[r2SCAN] CdZn5SiO8 [Immm, #71]: length of lattice vector a = 5.962 angstrom, b-axis length = 6.193 angstrom, unit-cell parameter c = 8.604 angstrom, theoretical density = 6.224 g/cm³, average distance from each atom to its closest neighbor = 1.985 angstrom
[r2SCAN] HfZnO3 [R-3, #148], at 6 GPa: length of lattice vector a = 5.285 angstrom, unit-cell parameter c = 13.79 angstrom, theoretical density = 8.718 g/cm³, average distance from each atom to its closest neighbor = 2.012 angstrom
[PBEsol] Fe5Co [Amm2, #38], +1.6% uniaxial strain along [100] (remark: doubtful): length of lattice vector a = 3.927 angstrom, b-axis length = 2.415 angstrom, unit-cell parameter c = 12.66 angstrom, theoretical density = 9.351 g/cm³, average distance from each atom to its closest neighbor = 2.406 angstrom, minimum distance from Co to its nearest neighbors = 2.413 angstrom
[r2SCAN] Mg2Zn5Se2Te5 [R3m]: length of lattice vector a = 4.295 angstrom, unit-cell parameter c = 73.76 angstrom, theoretical density = 4.953 g/cm³, average distance from each atom to its closest neighbor = 2.600 angstrom
[HSE06] Na2BePbP2 [P3m1], -3% biaxial strain in the (0001) plane: length of lattice vector a = 3.689 angstrom, unit-cell parameter c = 10.60 angstrom, theoretical density = 4.310 g/cm³, average distance from each atom to its closest neighbor = 2.555 angstrom, minimum distance from Pb to its nearest neighbors = 2.586 angstrom, longest Pb bond length in the first coordination shell = 2.586 angstrom
[r2SCAN+D3(BJ)] MoNbSe4 [P-3m1, #164], +0.75% uniaxial strain along [11-20]: length of lattice vector a = 3.380 angstrom, unit-cell parameter c = 25.77 angstrom, theoretical density = 6.542 g/cm³, average distance from each atom to its closest neighbor = 2.559 angstrom, minimum distance from Mo to its nearest neighbors = 2.540 angstrom, longest Mo bond length in the first coordination shell = 2.548 angstrom
[PBEsol] CuTiHf [Cmmm, #65]: length of lattice vector a = 4.281 angstrom, b-axis length = 10.87 angstrom, unit-cell parameter c = 4.260 angstrom, theoretical density = 9.711 g/cm³, average distance from each atom to its closest neighbor = 2.736 angstrom
[r2SCAN] CdBa2N2 [I4/mmm, #139], +1% uniaxial strain along [110]: length of lattice vector a = 4.199 angstrom, unit-cell parameter c = 13.76 angstrom, theoretical density = 5.682 g/cm³, average distance from each atom to its closest neighbor = 2.274 angstrom, strain averaged over the two transverse directions = -0.191 %
[r2SCAN] Rh3Zn2Sb [P-3m1]: length of lattice vector a = 4.347 angstrom, unit-cell parameter c = 5.329 angstrom, theoretical density = 10.68 g/cm³, average distance from each atom to its closest neighbor = 2.594 angstrom
[r2SCAN] MnTiO3 [R3c, #161], -2.4% biaxial strain in the (0001) plane: length of lattice vector a = 5.051 angstrom, unit-cell parameter c = 14.14 angstrom, theoretical density = 4.809 g/cm³, average distance from each atom to its closest neighbor = 1.901 angstrom, minimum distance from Mn to its nearest neighbors = 2.057 angstrom, longest Mn bond length in the first coordination shell = 2.208 angstrom [measured: unstrained MnTiO3 (LiNbO3 structure (MnTiO3-II), R3c): density = 4.68 g/cm³; unstrained MnTiO3 (R3c): a = 5.205, c = 13.7 Å]
[r2SCAN] Sb2Se3, free-standing 2D crystal: length of lattice vector a = 3.995 angstrom, b-axis length = 10.88 angstrom, average distance from each atom to its closest neighbor = 2.655 angstrom, thickness between the outermost atoms = 5.589 angstrom
[r2SCAN] YCaSe2 [P4/mmm, #123]: length of lattice vector a = 4.117 angstrom, unit-cell parameter c = 5.829 angstrom, theoretical density = 4.822 g/cm³, average distance from each atom to its closest neighbor = 2.911 angstrom
[r2SCAN] La2WO6 [Pmn21], -0.75% biaxial strain in the (001) plane: length of lattice vector a = 16.45 angstrom, b-axis length = 8.822 angstrom, unit-cell parameter c = 5.568 angstrom, theoretical density = 6.873 g/cm³, average distance from each atom to its closest neighbor = 2.021 angstrom, minimum distance from O to its nearest neighbors = 1.771 angstrom [measured: La2WO6 (Pmn21): a = 16.555, b = 8.886, c = 5.521 Å (298 K, diffraction, on the paper's own axes)]
[r2SCAN] BeCd5S3Te3 [Cm, #8], -1.2% biaxial strain in the (001) plane: length of lattice vector a = 15.89 angstrom, b-axis length = 4.250 angstrom, unit-cell parameter c = 10.09 angstrom, theoretical density = 5.297 g/cm³, average distance from each atom to its closest neighbor = 2.488 angstrom, minimum distance from S to its nearest neighbors = 2.106 angstrom
[PBEsol] Cu3Pt2Co2 [C2/m, #12]: length of lattice vector a = 10.92 angstrom, b-axis length = 2.654 angstrom, unit-cell parameter c = 6.388 angstrom, theoretical density = 13.40 g/cm³, average distance from each atom to its closest neighbor = 2.507 angstrom, conventional-cell β = 110.8 degrees
[r2SCAN] Sr3CaAg8 [C2], at 0.5 GPa: length of lattice vector a = 8.944 angstrom, b-axis length = 8.191 angstrom, unit-cell parameter c = 8.964 angstrom, theoretical density = 6.535 g/cm³, average distance from each atom to its closest neighbor = 2.936 angstrom, minimum distance from Ag to its nearest neighbors = 2.759 angstrom
[r2SCAN] Ti3Zr3N [P1, #1]: length of lattice vector a = 4.941 angstrom, b-axis length = 5.233 angstrom, unit-cell parameter c = 5.514 angstrom, theoretical density = 5.658 g/cm³, average distance from each atom to its closest neighbor = 2.150 angstrom, minimum distance from Zr to its nearest neighbors = 2.219 angstrom
[r2SCAN+D3(BJ)] ZrW3S6Te2 [Imm2, #44], +1% uniaxial strain along [001]: length of lattice vector a = 3.331 angstrom, b-axis length = 25.89 angstrom, unit-cell parameter c = 5.865 angstrom, theoretical density = 7.162 g/cm³, average distance from each atom to its closest neighbor = 2.480 angstrom, minimum distance from Te to its nearest neighbors = 2.729 angstrom
[r2SCAN] orthorhombic Bi2Se3 [Pnma, #62]: length of lattice vector a = 12.36 angstrom, b-axis length = 4.136 angstrom, unit-cell parameter c = 11.63 angstrom, theoretical density = 7.321 g/cm³, average distance from each atom to its closest neighbor = 2.769 angstrom, minimum distance from Se to its nearest neighbors = 2.714 angstrom [measured: a = 11.83, b = 4.09, c = 11.62 Å (diffraction, on the paper's own axes); Bi2Se3 (paraguanajuatite, R-3m): density = 7.68 g/cm³ (single crystal)]
[PBEsol] monoclinic HfO2, -0.75% biaxial strain in the (001) plane: length of lattice vector a = 5.040 angstrom, b-axis length = 5.118 angstrom, unit-cell parameter c = 5.279 angstrom, theoretical density = 10.41 g/cm³, average distance from each atom to its closest neighbor = 2.054 angstrom, minimum distance from Hf to its nearest neighbors = 2.021 angstrom [measured: HfO2 (P21/c): a = 5.117, b = 5.175, c = 5.291 Å (on the paper's own axes); unstrained HfO2 (monoclinic, baddeleyite type, P21/c): density = 10.108 g/cm³ (298 K, X-ray density)]
[rVV10] C14H30Cl2N4O8 [P1, #1], at 2 GPa: length of lattice vector a = 6.510 angstrom, b-axis length = 8.307 angstrom, unit-cell parameter c = 8.381 angstrom, theoretical density = 1.705 g/cm³, average distance from each atom to its closest neighbor = 1.163 angstrom, minimum distance from Cl to its nearest neighbors = 1.462 angstrom [measured: C14H30Cl2N4O8 (P1): a = 6.733, b = 8.652, c = 8.876 Å (single crystal, 298 K, single-crystal XRD, on the paper's own axes)]
[r2SCAN] MoReNb4 [Cmmm, #65], at 6 GPa: length of lattice vector a = 4.515 angstrom, b-axis length = 9.698 angstrom, unit-cell parameter c = 4.519 angstrom, theoretical density = 10.97 g/cm³, average distance from each atom to its closest neighbor = 2.746 angstrom, minimum distance from Mo to its nearest neighbors = 2.744 angstrom
[r2SCAN] CaGe2P2 [R-3m, #166], +1.6% biaxial strain in the (0001) plane: length of lattice vector a = 3.881 angstrom, unit-cell parameter c = 24.32 angstrom, theoretical density = 3.883 g/cm³, average distance from each atom to its closest neighbor = 2.603 angstrom, minimum distance from Ca to its nearest neighbors = 2.923 angstrom, longest Ca bond length in the first coordination shell = 2.923 angstrom
[r2SCAN] Sn3Ge7Si2 [Cm, #8]: length of lattice vector a = 15.43 angstrom, b-axis length = 4.108 angstrom, unit-cell parameter c = 9.884 angstrom, theoretical density = 5.074 g/cm³, average distance from each atom to its closest neighbor = 2.489 angstrom, conventional-cell β = 105.9 degrees
[PBEsol] CoNb2 [P-3m1, #164], -2% biaxial strain in the (0001) plane: length of lattice vector a = 4.310 angstrom, unit-cell parameter c = 5.501 angstrom, theoretical density = 9.184 g/cm³, average distance from each atom to its closest neighbor = 2.647 angstrom, minimum distance from Nb to its nearest neighbors = 2.641 angstrom, longest Nb bond length in the first coordination shell = 3.153 angstrom
[r2SCAN] CdSc2SnO6 [R3]: length of lattice vector a = 5.434 angstrom, unit-cell parameter c = 14.56 angstrom, theoretical density = 5.580 g/cm³, average distance from each atom to its closest neighbor = 2.074 angstrom, minimum distance from Sc to its nearest neighbors = 2.057 angstrom, longest Sc bond length in the first coordination shell = 2.213 angstrom
[r2SCAN] PtPd2Sc3Li3Si3 [Imm2, #44]: length of lattice vector a = 4.369 angstrom, b-axis length = 13.11 angstrom, unit-cell parameter c = 6.184 angstrom, theoretical density = 6.074 g/cm³, average distance from each atom to its closest neighbor = 2.662 angstrom
[r2SCAN+rVV10] MgTeMoO6 [P2_12_12, #18], +2% biaxial strain in the (001) plane: length of lattice vector a = 5.118 angstrom, b-axis length = 5.353 angstrom, unit-cell parameter c = 8.700 angstrom, theoretical density = 4.791 g/cm³, average distance from each atom to its closest neighbor = 1.850 angstrom, minimum distance from Mo to its nearest neighbors = 1.712 angstrom [measured: MgTeMoO6 (P21212): a = 5.038, b = 5.269, c = 8.899 Å (296 K, diffraction, on the paper's own axes)]
[r2SCAN] NiAlMo8Ti2 [P-1, #2], at 9 GPa: length of lattice vector a = 4.987 angstrom, b-axis length = 6.290 angstrom, unit-cell parameter c = 6.747 angstrom, theoretical density = 8.970 g/cm³, average distance from each atom to its closest neighbor = 2.599 angstrom, minimum distance from Al to its nearest neighbors = 2.683 angstrom
[HSE06+D3] Al6Te2Se3S [P3m1]: length of lattice vector a = 3.817 angstrom, unit-cell parameter c = 25.42 angstrom, theoretical density = 3.552 g/cm³, average distance from each atom to its closest neighbor = 2.491 angstrom, minimum distance from Te to its nearest neighbors = 2.601 angstrom, longest Te bond length in the first coordination shell = 2.601 angstrom
[r2SCAN] PbPd7 [Fm-3m, #225], at 4 GPa: length of lattice vector a = 7.915 angstrom, theoretical density = 12.76 g/cm³, average distance from each atom to its closest neighbor = 2.798 angstrom, minimum distance from Pb to its nearest neighbors = 2.798 angstrom, longest Pb bond length in the first coordination shell = 2.798 angstrom, volume strain εV = -2.263 %
[PBEsol] CoLaMg2Ba [P4/mmm, #123]: length of lattice vector a = 5.264 angstrom, unit-cell parameter c = 4.948 angstrom, theoretical density = 4.648 g/cm³, average distance from each atom to its closest neighbor = 2.765 angstrom